zinc-blende GeC (F-43m)
functional: DFT (r2SCAN)
cell volume per atom: 11.9 Å3/atom

dimorphite (As4S3) (Pnma), (111) surface
functional: r2SCAN+rVV10
surface energy per unit area: 0.17 J/m²

Sr3MgSn3 (Pmmn)
functional: DFT (r2SCAN)
theoretical band gap E_g: 0.00 eV

Li2Mn3I8 (R-3m)
functional: hybrid DFT (HSE06)
theoretical min. direct gap: 3.60 eV

SrSn3 (R-3m)
functional: DFT (r2SCAN)
cell volume per atom: 29.7 Å3/atom

Cu9Al27As17PSe18 (Pmm2), (010) surface
functional: DFT (r2SCAN)
remark: may be polar
surface energy per unit area: 0.73 J/m²

P4O3S6 (P21/m)
functional: r2SCAN+rVV10
calculated density: 2.22 g cm⁻³
energy above the convex hull of competing phases: 12 meV atom⁻¹
cohesive energy (E_coh): 4.00 eV per atom
observed: density = 2.13 g/cm³ (monoclinic)

Sc₂SeS₂ (Fddd)
functional: r2SCAN+rVV10
rigidity modulus: 41 GPa
E-modulus: 100 GPa

NaY₂₇B₅₃ (P6̄m2), treated as non-magnetic
functional: DFT (r2SCAN)
theoretical band gap E_g: 0.00 eV

Cu2Nb8O21 (C2/m), interstitial Cu
functional: r2SCAN, against HSE06's band edges
position of the defect's donor level below E_CBM: 0.19 eV
depth of the defect's deepest level from the nearer band edge: 0.22 eV

Ba₄Ga₃Si (Pmm2), (001)-oriented surface
functional: DFT (r2SCAN)
E_ad (intact NH₃, r2SCAN): -0.45 eV

ZrOs₂ (P6₃/mmc), (213̄0)-oriented surface
functional: DFT (r2SCAN)
WF: 4.28 eV

monoclinic NbTe2 (C2/m)
functional: r2SCAN+rVV10
calculated density: 7.23 g cm⁻³
energy above the convex hull of competing phases: -52 meV atom⁻¹
cohesive energy (E_coh): 4.47 eV per atom
total density of states (TDOS) at E_F: 0.37 per eV per atom
observed: density = 7.6 g/cm³

ordered Sc₀.₂₅Ga₀.₇₅N (Cm)
functional: DFT (r2SCAN)
formation energy from the elements: -0.90 eV per atom

CrAl₇ (Fm3̄m)
functional: DFT (r2SCAN)
cell volume per atom: 15.6 Å3/atom

Hf₃O (R3̄c), (112̄3)-oriented surface
functional: DFT (r2SCAN)
E_ad (intact N₂, r2SCAN): -3.95 eV

La₄Pd₃Cu (Pmm2), (110)-oriented surface
functional: DFT (r2SCAN)
surface energy per unit area: 0.88 J/m²

ilmenite-type MgSiO₃
functional: hybrid DFT (HSE06)
theoretical min. direct gap: 8.30 eV
calculated density: 3.82 g cm⁻³
energy above the convex hull of competing phases: 108 meV atom⁻¹
observed: density = 3.81 g/cm³ (ilmenite type, from unit cell); MgSiO3 (enstatite, Pbca): band gap = 8.8 eV (300 K, normal-incidence specular reflectance)

CaIrBe (P4/nmm)
functional: r2SCAN+rVV10
calculated density: 6.49 g cm⁻³
cohesive energy (E_coh): 5.03 eV per atom
total density of states (TDOS) at E_F: 0.412 per eV per atom

Sn₂GeO₆ (P4₂/mnm)
functional: hybrid DFT (HSE06)
theoretical min. direct gap: 2.94 eV

CdIn₂SiAs₄ (I4̄2m)
functional: r2SCAN+rVV10
cell volume per atom: 25.9 Å3/atom

Zn₂SiO₄ (Pbca), O self-interstitial
functional: the study of a defect in DD-RSH-CAM (with r2SCAN's lattice and size correction)
DD-RSH-CAM donor ionization energy: 3.98 eV
DD-RSH-CAM acceptor ionisation energy of the defect, measured from the valence band edge: 4.54 eV
DD-RSH-CAM depth of the defect's deepest level from the nearer band edge: 2.76 eV

Cu₃PSe₄ (I4̄2m)
functional: DFT (r2SCAN)
rigidity modulus: 30 GPa
E-modulus: 79 GPa

ramsdellite TiO2 (Pnma)
functional: r2SCAN+rVV10
compression modulus: 91 GPa
observed: bulk modulus = 309 GPa (quasi-hydrostatic compression in a laser-heated diamond anvil cell)